First-principles data

tetragonal BaPdP(100) slab (space group I41md), film 4.4 angstroms in thickness by DFT-PBEsol → surface energy 0.77 J/m2
tetragonal Cs4ZnCd3As4 (space group I-42m) by PET-OMAD-S (machine-learned potential) → V/N 29.7 Å³ per atom
hexagonal Mo3GaSe3 (space group P63/m), Zn_Ga center, 1 in every 4 substituted by vdW-DF3-opt2 → calculated gap between the highest occupied and lowest unoccupied levels 0.000 eV
tetragonal In4GaAs4Sb(100) slab (space group I-4m2), film 6.5 angstroms in thickness by DFT (LDA) (remark: doubtful: it includes the strain energy of another functional's geometry) → surface energy 0.66 J/m2
rhombohedral tetraaluminium tricarbide, Cu_Al center (site 2 of 2), 1 in every 16 substituted by DD-PBE0 (remark: doubtful: the moment doesn't fit the electron count, so bands are partly filled on this k-mesh) → calculated widest gap in the density of states around EF 2.024 eV, calculated gap between the highest occupied and lowest unoccupied levels 0.000 eV, net spin magnetisation per cell 1.49 μB, maximum local spin moment 0.250 μB; vs experiment: undoped Al4C3 (R-3m): band gap = 2.3 eV (single crystal, optical absorption)
cubic UNi2Sn by DFT-r2SCAN (remark: doubtful: a missing or small moment may come from starting with too little spin, or none) → mean density of states in a window of roughly ±0.4 eV centred on EF 1.393 states/eV per atom
AgCuGa (space group P-6m2), Ge substituting for Ga, 1 in 12 by DFT-r2SCAN → substitution energy E_sub 0.55 eV
V5MnSi2 (space group P-4m2) by GAM (remark: doubtful: the average over energy may be far from the value at the Fermi level itself, and can even change the other way) → mean density of states in a window of roughly ±0.4 eV centred on EF 0.874 states/eV per atom
hexagonal V4AuC2S(11-20) slab (space group P-6m2), film 7.5 angstroms in thickness by DFT-r2SCAN → mean density of states in a window of roughly ±0.2 eV centred on EF 0.686 states/eV per atom
monoclinic VFeCo4B8 (space group C2/m) by PET-OMat-S (machine-learned potential) → transverse sound velocity vt of the polycrystalline aggregate 4.670 km/s, Debye temperature ΘD from the average sound velocity 783.4 K
Zr2BTe (space group P63/mmc), (11-20) surface, 5.4 Å film by DFT-HSE06 → E_vac − EF 3.70 eV
PdAuSnSb (space group P3m1), (11-20) surface, 4.2 Å film by DFT-PBEsol → E_vac − EF 4.16 eV
orthorhombic Ag2CdSnS2Se2 (space group Fmm2), Br_S center, 1 in every 8 substituted by DFT-HSE06 → calculated gap between the highest occupied and lowest unoccupied levels 0.000 eV
monoclinic Ta2PtPd4(100) slab (space group C2/m), film 4.4 angstroms in thickness by SOGGA (remark: doubtful: it includes the strain energy of another functional's geometry) → surface energy 2.49 J/m2
MgLaCuGa2 (space group I-4m2), Au substituting for Mg, 1 in 5 by DFT-HSE06 → mean density of states in a window of roughly ±0.4 eV centred on EF 0.381 states/eV per atom
orthorhombic Co6Ga5Al(010) slab (space group Cmmm), film 12.0 angstroms in thickness by DFT-PBEsol → E_vac − EF 4.96 eV
monoclinic SnPt2S2Se4 (space group C2/m), neutral Pt_S center, vs. pure elements, 27 atoms/cell by DFT-HSE06 (remark: doubtful: it includes the strain energy of another functional's geometry) → formation enthalpy 1.29 eV
V3Co (space group Pm-3n), Nb substituting for Co, 1 in 8 by DFT-HSE06 → mean density of states in a window of roughly ±0.4 eV centred on EF 0.571 states/eV per atom
BaIr2BAs (space group I4mm), (100) surface, 11.9 Å film by DFT-PBEsol → E_vac − EF 3.79 eV
MAX-phase Ti2GaC, W_Ga center, 1 in every 8 substituted by DFT-HSE06 (remark: doubtful: it includes the strain energy of another functional's geometry) → substitution energy E_sub 3.38 eV
ZrV2B2 (space group I4/mmm), Nb substituting for V, 1 in 10 by DFT-PBEsol → substitution energy E_sub 0.66 eV
monoclinic RhPt2Pd8(001) slab (space group C2/m), film 11.8 angstroms in thickness by r2SCAN+SOC → mean density of states in a window of roughly ±0.2 eV centred on EF 1.805 states/eV per atom
CaLaCo4Ge4 (space group P4/mmm), (101) surface, 14.8 Å film by DFT-PBEsol → mean density of states in a window of roughly ±0.2 eV centred on EF 0.628 states/eV per atom
Cu5Zn6 (space group Immm), (001) surface, 11.3 Å film by PET-OMAD-S (machine-learned potential) → surface energy 1.38 J/m2